Computed values

Crystal; Space group; Theory; Remark; Volume [Å³/atom]; measured
YbNi2B2C; I4/mmm; MACE-MPA-0 (machine-learned potential); -; 10.9; -
Nb4Ru5Co; C2/m; r2SCAN meta-GGA; -; 15.0; -
Gd2Pd2In; P4/mbm; PET-OMat-S (machine-learned potential); -; 23.0; -
Ag2GeSeTe2; Cmc21; r2SCAN meta-GGA; -; 29.3; -
Hf2NiC; Cmcm; PET-OMat-S (machine-learned potential); -; 14.5; -
BaZn2Ge2O7; Cmcm; MACE-MPA-0 (machine-learned potential); -; 15.8; -
MgIr2O6; P42/mnm; DFT (PBEsol); -; 10.5; -
In4Sn4Bi3Sb; P-43m; rMS-RPBEl; -; 33.1; -
ScTi3Co8; R3m; SevenNet-l3i5 (machine-learned potential); -; 12.6; -
ordered Hf1.5Ti2.5Zn; Amm2; DFT (PBEsol); doubtful: it relaxed to a cell whose proportions differ from the given one's by over 8%; 17.4; -
KZrO3; C2/m; r2SCAN meta-GGA; -; 14.5; -
Na3PS4; Pmn2_1; N12; -; 25.3; Na3PS4 (P-421c): volume = 21.44 Å³/atom (300 K, diffraction)